1. ZrO2 in P42/nmc, +3% biaxial strain in the (001) plane, other dimensions held: MACE-MPA-0 (machine-learned potential) ΔE vs. the undeformed cell 33.13 meV/atom, direction-averaged in-plane stress σ_ip (positive for tension) 14.28 GPa
2. MoSi2C3 in P3m1, trigonal: GGA-PBE out-of-plane (c-axis) ρλ product 114.4 10⁻¹⁶ Ω m²
3. Cu2ZnSnS4 in I-4, +4.5% uniaxial strain along [100], other dimensions held: PET-OMAD-S+D3(BJ) (machine-learned potential) ΔE vs. the undeformed cell 11.77 meV/atom, uniaxial normal stress (compression negative) 4.372 GPa
4. PdInSi (palladium indium silicide) in I4mm, tetragonal: GGA-PBEsol D(E) averaged from about 0.2 eV below to about 0.2 eV above E_F 0.414 states/eV per atom
5. CdSc2S4 (cadmium scandium sulfide) in I-4, tetragonal, keeping the CdAl2S4 lattice: GGA-PBE mean nearest-neighbour (NN) spacing 2.428 Å, mean distance between the scandium site and the 4 closest atoms 2.415 Å
6. W3Mo2N5 (tungsten molybdenum nitride) in Amm2, orthorhombic, ε_biax = +1.6% in the (100) plane: GGA-PBEsol D(E) averaged from about 0.2 eV below to about 0.2 eV above E_F 0.527 states/eV per atom, direction-averaged in-plane stress σ_ip (positive for tension) 10.57 GPa
7. Sc2ZrAs2Se2 in Pmmm: PET-OMat-S (machine-learned potential) enthalpy of formation -1.25 eV/atom
8. Bi2Se3 (bismuth selenide) in Pnma, orthorhombic, ε_biax = -4.5% in the (010) plane: PBE+D3(BJ) maximum distance from Bi to its first-shell neighbors 3.330 Å, out-of-plane strain normal to (010) 4.077 %
9. LiAlSn2O6 in Pmm2: SevenNet-l3i5 (machine-learned potential) mean atomic volume 12.6 A^3/atom
10. SrBaZr2O6 (strontium barium zirconium oxide) in P4/mmm, tetragonal: MACE-MPA-0+D3(BJ) (machine-learned potential) enthalpy of formation -3.45 eV/atom
11. VW4C5 in P-6m2: GGA-PBEsol density 13.93 g cm⁻³, mean nearest-neighbour (NN) spacing 2.167 Å, unit-cell parameter a 2.889 Å, cell length c 13.96 Å, mean distance between the vanadium site and the 6 closest atoms 2.138 Å
12. CoAl2 intermetallic in I4/mmm, tetragonal: SevenNet-0 (machine-learned potential) Debye temperature from elastic wave velocities 432.5 K
13. Ge9Si5 in R3m, +1.6% biaxial strain in the (0001) plane: Tersoff (force field) mean atomic volume 22.2 A^3/atom
14. CuZn4O5 (copper zinc oxide) in R3m, rhombohedral: MACE-MPA-0 (machine-learned potential) mean atomic volume 12.3 A^3/atom
15. TeSe2 in P43212, tetragonal, ε_biax = +2% in the (110) plane: PET-OMAD-S (machine-learned potential) ΔE vs. the undeformed cell 4.515 meV/atom, direction-averaged in-plane stress σ_ip (positive for tension) 1.193 GPa
16. alpha-Ti3C2Si, ε_biax = -1.6% in the (0001) plane: CHGNet 0.3.0 (machine-learned potential) ΔE vs. the undeformed cell 4.246 meV/atom, direction-averaged in-plane stress σ_ip (positive for tension) -3.659 GPa
17. TiNbN2 (titanium niobium nitride) in P4/mmm, tetragonal, ε_biax = -0.75% in the (001) plane: PET-MAD-S 1.6 (machine-learned potential) mean atomic volume 10.1 A^3/atom
18. In3GaP2As2 in Cm, monoclinic: GGA-PBE unit-cell parameter a 14.01 Å, lattice parameter b 4.209 Å, cell length c 7.303 Å, density 4.899 g cm⁻³, mean nearest-neighbour (NN) spacing 2.533 Å, lattice angle β of the conventional cell 99.90 degrees
19. VZn2Al intermetallic in P4/mmm, tetragonal, ε_biax = -3% in the (100) plane: GGA-PBE (remark: without LO-TO splitting) top zone-centre optical mode 351 1/cm
20. Al4TeSe2S in P3m1: SevenNet-l3i5+D3(BJ) (machine-learned potential) mean atomic volume 26.2 A^3/atom
21. In2NAs in P3m1, trigonal: vdW-DF enthalpy of formation 0.06 eV/atom
22. MgZnO2 in R-3m, +3% uniaxial strain along [11-20]: PBE0 calculated electronic band gap 4.68 eV; vs experiment: MgZnO2 (alloy, P63mc): band gap = 4.5 eV (film)
23. ZrPtS2Se2, two-dimensional (2D) nanosheet: GGA-PBEsol lowest q = 0 optical phonon frequency ν_opt (minus sign if imaginary) 77.93 1/cm
24. antifluorite K2PtCl6: GGA-PBE conduction-band effective mass 0.75 m_0